Calculated properties

crystal  symmetry  lab value  method  volume [Å3/atom]
euclase (BeAlSiO5H)  -  volume = 8.67 Å³/atom (diffraction)  rVV10  8.9
In2BaO4  No. 14  volume = 14.68 Å³/atom (diffraction)  BLYP  16.0
CuAl2-type NiZr2  -  volume = 18.47 Å³/atom (diffraction)  r2SCAN, at 300 K with vibrations  18.5
Li2GeO3  No. 36  volume = 10.66 Å³/atom (diffraction)  LDA  10.1
YbIn3  Pm-3m  volume = 24.51 Å³/atom (diffraction)  BLYP  27.9
LiH3Se2O6  No. 7  volume = 10.77 Å³/atom (diffraction)  PBE  11.9
CuGd2BaO5  No. 62  volume = 14.16 Å³/atom (diffraction)  r2SCAN  14.1
Mn2ZnAs2  P-3m1  volume = 19.13 Å³/atom (diffraction)  PBE  18.2
TiBr4  No. 205  volume = 35.67 Å³/atom (diffraction)  MACE-MPA-0 (a learned potential that was trained on PBE), at its own relaxed structure and not DFT's  51.1
Ga3Sc5  No. 193  -  optB86b-vdW  20.6
AlNiY  No. 189  -  PBE  18.3
NaCl-type TbN  -  volume = 15.01 Å³/atom (diffraction)  PBE0  14.9
rock-salt LiCl  Fm-3m  volume = 17.00 Å³/atom (diffraction)  r2SCAN+D4  16.5
pyrophanite (TiMnO3)  No. 148  volume = 10.89 Å³/atom (diffraction)  rVV10  11.0
Mn2BaP2  No. 139  volume = 21.29 Å³/atom (diffraction)  revPBE  20.8
SrBi2O6  P-31m  volume = 15.77 Å³/atom (diffraction)  vdW-DF-cx  16.1